Simulation summary

Formula; Space group; Case; Functional; Remark; Result; lab value
monoclinic Ca₂PtRhSi₂; P2₁/m; 2/2 superlattice; PBEsol; -; volume 19.3 Å³ per atom; -
rhombohedral ordered Cd₀.₇₅Mg₀.₂₅Se; R3m; -; r2SCAN+D4; doubtful: it includes the strain energy of another functional's geometry; energy of formation -0.92 eV per atom; -
rhombohedral Sc₂AsBi; R-3m; -; PET-OMat-S (machine-learned potential); -; "shear modulus (Hill average) 32.98 GPa; Young's modulus (Hill average) 85.26 GPa; elastic constant C11 104.4 GPa; elastic constant C12 37.35 GPa; elastic constant C13 58.61 GPa; elastic constant C33 102.2 GPa"; -
cubic WRe₄Al; F-43m; -; HSE06; -; energy of formation 0.29 eV per atom; -
monoclinic MoWIrPt₅; Cm; 2/2 superlattice; TASK; -; density of states within about 0.4 eV of the Fermi level 0.681 states/eV per atom; -
monoclinic ordered ZrSi₀.₅Ge₀.₅; P2₁/c; 2/2 superlattice; r²SCAN; -; "density 6.456 g/cm³; mean distance to the nearest neighbour 2.628 Å; lattice constant a 7.711 Å; lattice constant b 5.358 Å; lattice constant c 7.050 Å; β of the conventional cell 90.02 °"; -
orthorhombic YLuGe₂; Pmma; 1/1 superlattice; r2SCAN+SOC; -; volume 21.8 Å³ per atom; -
rhombohedral NaLiTa₂O₆; R3; 1/1 superlattice; HSE06; -; calculated band gap 5.00 eV; -
orthorhombic Ti₃In; Pmmn; -; MS-B86bl; -; density of states within about 0.4 eV of the Fermi level 1.028 states/eV per atom; -
rhombohedral NbMoSe₄; R3m; 1/1 superlattice; HSE06+D3(BJ); -; calculated band gap 0.00 eV; -
BaSr3In4As2P2; I4mm; 1 + 1 superlattice; SCAN+rVV10; doubtful: it includes the strain energy of another functional's geometry; energy of formation -0.85 eV per atom; -
orthorhombic ZrTiSi; Pma2; 2/2 superlattice; AM05; -; density of states within about 0.4 eV of the Fermi level 0.834 states/eV per atom; -
IrGe; Pnma; -; r²SCAN; -; "density 14.05 g/cm³; mean distance to the nearest neighbour 2.480 Å; lattice constant a 5.564 Å; lattice constant b 3.591 Å; lattice constant c 6.266 Å; mean distance from Ir to its 10 nearest neighbours 2.722 Å"; a = 5.605, b = 3.484, c = 6.296 Å (orthorhombic MnP-type, Pnma setting, single crystal X-ray diffraction, on the paper's own axes)
delafossite CuScO2; R-3m; -; PBEsol; -; "onset of strong absorption (10 per μm) 2.392 eV; reflectance at 589 nm 25.01 %; refractive index at 589 nm 3.000; extinction coefficient at 589 nm 0.033; refractive index at 193 nm 2.269; extinction coefficient at 193 nm 0.984"; -
orthorhombic SrNiRuSiGe; Imm2; 1/1 superlattice; r²SCAN; -; "density 6.401 g/cm³; mean distance to the nearest neighbour 2.521 Å; lattice constant a 4.038 Å; lattice constant b 4.060 Å; lattice constant c 11.02 Å; mean distance from Ge to its 4 nearest neighbours 2.415 Å"; -
cubic MgZrNi₄; F-43m; -; PBEsol; -; "density 7.483 g/cm³; mean distance to the nearest neighbour 2.524 Å; lattice constant a 6.775 Å; mean distance from Ni to its 6 nearest neighbours 2.395 Å"; -
GdInO3; P-3m1; 2 + 2 superlattice; PBEsol; -; volume 13.0 Å³ per atom; GdInO3 (P63cm): volume = 14.27 Å³/atom (273 K, diffraction)
RbF; Cmcm; -; rev-vdW-DF2; -; energy of formation -2.73 eV per atom; RbF (Fm-3m): formation enthalpy = -549.3 kJ/mol, or -2.847 eV/atom (298 K)
orthorhombic CrN; Pnma; -; r2SCAN-L; -; density of states within about 0.4 eV of the Fermi level 0.677 states/eV per atom; -
trigonal Ti₆AlSn; P-3m1; 2/2 superlattice; HSE06; -; density of states within about 0.4 eV of the Fermi level 0.605 states/eV per atom; -
Ta2GaC; R3m; -; PBEsol+SOC; -; density of states within about 0.4 eV of the Fermi level 0.318 states/eV per atom; -
monoclinic AgLaPdPtAl₂; P2/m; 1/1 superlattice; r²SCAN; -; "density 8.578 g/cm³; mean distance to the nearest neighbour 2.688 Å; lattice constant a 7.057 Å; lattice constant b 4.377 Å; lattice constant c 7.549 Å; β of the conventional cell 90.16 °"; -
tetragonal TaNbFe₂Ni₄; P4/mmm; 1/1 superlattice; OFR2; -; net moment 0.22 μB per atom; -
orthorhombic Ti₄MnCr; Cmme; 2/2 superlattice; v2-sregTM; -; net moment 0.30 μB per atom; -
trigonal Li₂Lu₂Pd₂SiGe; P3m1; 3/3 superlattice; LDA; -; hole mass (harmonic mean over directions) 0.241 m_e; -
orthorhombic MgCdZnHgSe₄; Pmm2; 1/1 superlattice; OFR2; -; mean electron mass 0.09 electron masses; -
hexagonal V₂GaC; P6₃/mmc; -; RPA@r2SCAN; -; energy of formation -0.56 eV per atom; -
tetragonal TaTiCo₂; P4/mmm; 1/1 superlattice; MACE-MPA-0 (machine-learned potential); -; volume 13.9 Å³ per atom; -
tetragonal ScIr₂Ge; I4/mmm; -; r²SCAN; -; energy of formation -0.71 eV per atom; -
La2Ni2Au; Cmmm; -; r²SCAN; -; "lattice constant a 3.969 Å; lattice constant b 13.95 Å; lattice constant c 3.864 Å; density 9.194 g/cm³; mean distance to the nearest neighbour 2.705 Å; mean distance from La to its 10 nearest neighbours 3.111 Å"; -
Ti2W2Co2CuAg; Pm; 2 + 2 superlattice; r²SCAN; -; energy of formation 0.18 eV per atom; -
cubic VRu₃; Pm-3m; -; MACE-MPA-0 (machine-learned potential); -; "Poisson's ratio (Hill average) 0.312; longitudinal speed of sound in a polycrystal 6.221 km/s; transverse speed of sound in a polycrystal 3.249 km/s; elastic Debye temperature 451.3 K"; -